Calculated properties

With DFT-r2SCAN, we obtain for Sc2Ca2O5 (C2/m) a mean bond length between the Ca site and its 7 nearest neighbours of 2.451 Å.

With HISS, we obtain for MnBa2TeO6 (P4/mmm) (33% unlike-species pairs, P4/mmm ordering) (remark: doubtful: it includes the strain energy of another functional's geometry) an energy per atom referenced to the Fm-3m atomic arrangement of 205.6 meV/atom.

Calculations on Al8GaInAs4P6 (Pm) with DFT-r2SCAN yield a formation energy from the elements of -0.63 eV/atom.

With evGW@r2SCAN, we obtain for CrLiRbO4 (P6_3) a calculated band gap Eg of 7.43 eV.

With DFT-PBEsol, we obtain for Ir4Mn5 (I4/mmm) (remark: not the ground state; doubtful) an atomic volume of 12.8 Å³ per atom.

Experimentally, Tl2Cu2CaBa2O8 (I4/mmm) has a volume of 14.52 Å³/atom (diffraction). With DFT-r2SCAN, we obtain for Tl-2212 (Tl2Cu2CaBa2O8) an atomic volume of 14.8 Å³ per atom.

With DFT-PBEsol, we obtain for PtPdZr2Ge2 (Pmc2_1) an average DOS within approximately ±0.4 eV of the Fermi level of 0.297 states/eV per atom.

With DFT (LDA), we obtain for CoTaTe2 (P2_1/c) (at 6 gigapascals) a calculated band gap Eg of 0.00 eV.

Calculations on Zn2MgSe3 (I-4m2) with DFT-PBEsol yield a formation energy from the elements of -0.84 eV/atom.

With DFT-r2SCAN, we obtain for a sheet of Sn2SeTe (in-plane εxx = εyy = -1.2%) a conduction band minimum below the vacuum level of 3.47 eV.

With DD-PBE0, we obtain for Ta3NaRb2O9 (P-3m1) a calculated minimum direct energy gap of 3.813 eV.

Calculations on BeZnSe2 (Cm) (+1.6% uniaxial strain along [010], other dimensions held) with DFT-HSE06 yield an average nearest-neighbour interatomic distance of 2.298 Å, a minimum first-shell distance around Be of 2.224 Å and a largest Be–ligand distance in the first coordination shell of 2.303 Å.

With r2SCAN+rVV10, we obtain for InSbSSe2 (P3m1) a formation energy from the elements of -0.51 eV/atom.

When Bi2O3 (Pccn) is measured, the volume is 17.62 Å³/atom (293 K, diffraction). Calculations on ε-Bi2O3 (Pccn) with DFT-PBEsol yield an atomic volume of 17.5 Å³ per atom.

With HSEsol, we obtain for a sheet of InCl3 (on the lattice of InBr3) a VBM depth below vacuum of 9.23 eV.

Calculations on RhNiTlCl6 (P-31m) with r2SCAN+rVV10 yield an atomic volume of 25.5 Å³ per atom.